Calculated properties

Crystal, Symmetry, System, Method, Remark, Result, experimental value
zinc-blende HgSe, F-43m, -, DFT (PBEsol), -, average volume per atom 29.0 Å^3/atom, volume = 28.15 Å³/atom (diffraction)
SbSn, P4/mmm, -, DFT (PBE), without LO-TO splitting, highest phonon wavenumber at q = 0 (without LO–TO splitting) 116 cm^-1, -
pyrochlore Cd2O7Os2, -, -, DFT (r2SCAN), -, calculated VBM–CBM gap 0.00 eV, "band gap = 0.08 eV (pyrochlore, resistivity)"
C2MoTaV, R3m, -, PET-OMAD-S (machine-learned potential), -, stiffness matrix element C44 85.74 GPa; polycrystalline Poisson's ratio ν (Hill average) 0.314; polycrystalline longitudinal sound velocity 6.234 km s⁻¹; shear sound speed (polycrystalline) 3.244 km s⁻¹; Debye temperature from elastic wave velocities 482.4 K, -
Re3S5Se, -, "nanosheet, lattice parameters set to W3S5Se values", DFT (PBEsol), -, ⟨d_NN⟩ 2.378 Å; out-of-plane distance between the outermost atoms 3.332 Å; average nearest-neighbor distance at the 6-coordinate Re site 2.414 Å, -
HfNTi, Cmmm, ε_biax = +1.5% in the (001) plane, DFT (PBEsol), -, unit-cell parameter a 7.055 Å; b-axis lattice constant 7.601 Å; c-axis lattice parameter 3.099 Å; density 9.608 g/cc; ⟨d_NN⟩ 2.136 Å; distance from hafnium to the closest atom in its first coordination shell 2.212 Å, -
ordered Ge0.125Si0.875, R3, -, LAK, -, calculated VBM–CBM gap 0.00 eV, -
ordered Si0.5Ge0.5, P6_3mc, -, PET-OMAD-S (machine-learned potential), -, average volume per atom 21.3 Å^3/atom, -